Calculated properties

We ran DFT (PBEsol) on BaAl₂ZrO₆ in R32 and found that its cell volume per atom is 11 Å3/atom.
We ran DFT (PBEsol) on PbCdS₂ in P3m1 and found that its cell volume per atom is 29 Å3/atom.
When PbSb₂Te₄ in I4̄m2 is calculated with SevenNet-0 (machine-learned potential), the cell volume per atom is 36 Å3/atom.
We ran PET-OMAD-S (machine-learned potential) on LuRe₆Sn₆ in P6/mmm ((0001)-plane biaxial strain: +1.2%) and found that its cell volume per atom is 19 Å3/atom.
When ZrTaMoSi6 in P2 is calculated with DFT (PBE), the cell volume per atom is 15 Å3/atom.
When BaCr₄O₈ in R3̄ is calculated with PBE+U, the cell volume per atom is 13 Å3/atom.
When W₄S₅Se₃ in Pm ((001)-plane biaxial strain: +0.5%) is calculated with PBE+D3(BJ), the cell volume per atom is 18 Å3/atom.
We ran PBE+U on Cu₃V₂MnO₆ in C2/m and found that its cell volume per atom is 12 Å3/atom.
When NaCr₂S₄ in P2/m is calculated with MACE-MPA-0 (machine-learned potential), the cell volume per atom is 20 Å3/atom.
We ran DFT (PBEsol) on MgCd2ZnTe4 in P3m1 and found that its cell volume per atom is 32 Å3/atom.
When CuAg7O4 in R-3m is calculated with CHGNet 0.3.0 (machine-learned potential), the cell volume per atom is 18 Å3/atom.
When Mg3Sc in Pm-3m is calculated with PBE+U, the cell volume per atom is 23 Å3/atom.
When Ni₂GeSi in Pmn2₁ ((010)-plane biaxial strain: -2%) is calculated with PET-OMat-S (machine-learned potential), the cell volume per atom is 13 Å3/atom.
When InGaAl₂P₄ in Pm (+0.75% uniaxial strain parallel to [010]) is calculated with GFN1-xTB (tight binding), the cell volume per atom is 23 Å3/atom.
When nickel disilicide in Fm3̄m (+2.4% uniaxial strain parallel to [001]) is calculated with DFT (PBE), the cell volume per atom is 14 Å3/atom. In experiments on unstrained NiSi2 (Fm-3m), the volume is 13.17 Å³/atom (diffraction).
When SnMgSe₂ in P6̄m2 is calculated with rVV10, the cell volume per atom is 33 Å3/atom.
We ran DFT (r2SCAN) on PdSi in P63/mmc and found that its cell volume per atom is 16 Å3/atom. Experiment gives PdSi (Pnma) a volume of 14.65 Å³/atom (diffraction).
When MgCdSe2 in P3m1 is calculated with SevenNet-l3i5 (machine-learned potential), the cell volume per atom is 28 Å3/atom.
We ran DFT (PBE) on indium in I4₁/amd and found that its cell volume per atom is 29 Å3/atom. Experimentally, In (I4/mmm) has a volume of 25.49 Å³/atom (diffraction).
When damiaoite (PtIn₂) ((001)-plane biaxial strain: -2%) is calculated with DFT (PBEsol), the cell volume per atom is 21 Å3/atom. Measurements on unstrained PtIn2 (Fm-3m) find a volume of 21.37 Å³/atom (diffraction).
When fcc iron in Fm3̄m is calculated with DFT (PBE) (remark: not the ground state), the cell volume per atom is 11 Å3/atom. Experiment gives it a volume of 11.89 Å³/atom (diffraction).
We ran DFT (PBE) on AuIn₄ in Ccce ((001)-plane biaxial strain: -0.75%) and found that its cell volume per atom is 26 Å3/atom.
When GaAlSe₃ in R32 is calculated with DFT (PBE), the cell volume per atom is 22 Å3/atom.
We ran LAK on HfWN₂ in P6̄ and found that its cell volume per atom is 12 Å3/atom.
When β-gallium(III) nitride (at 6 GPa) is calculated with DFT (r2SCAN), the cell volume per atom is 11 Å3/atom. Measurements on GaN (P63mc) at ambient pressure find a volume of 11.52 Å³/atom (diffraction).
We ran PET-OMat-S (machine-learned potential) on Pb₃SnRu₂O₉ in P4/mmm and found that its cell volume per atom is 13 Å3/atom.
We ran SevenNet-l3i5+D3(BJ) (machine-learned potential) on LiNO3 in R3m and found that its cell volume per atom is 11 Å3/atom.
We ran DFT (PBEsol) on PtInSn in F4̄3m (+3.6% uniaxial strain parallel to [001]) and found that its cell volume per atom is 22 Å3/atom.
We ran PBE+D3(BJ) on MoWS2Se2 in P-6m2 and found that its cell volume per atom is 19 Å3/atom.
When AgCrTe2 in R3m is calculated with PET-OMat-S (machine-learned potential), the cell volume per atom is 26 Å3/atom.
When niobium(V) oxychloride in P4₂/mnm ((001)-plane biaxial strain: -2.4%) is calculated with PET-OMAD-S+D3(BJ) (machine-learned potential), the cell volume per atom is 20 Å3/atom. Measurements on unstrained NbOCl3 (P42/mnm) find a volume of 23.40 Å³/atom (diffraction).
We ran PET-OMAD-S (machine-learned potential) on zinc germanium nitride in P3m1 (+2.4% uniaxial strain parallel to [112̄0]) and found that its cell volume per atom is 12 Å3/atom. Experiment gives unstrained ZnGeN2 (Pna21) a volume of 11.40 Å³/atom (diffraction).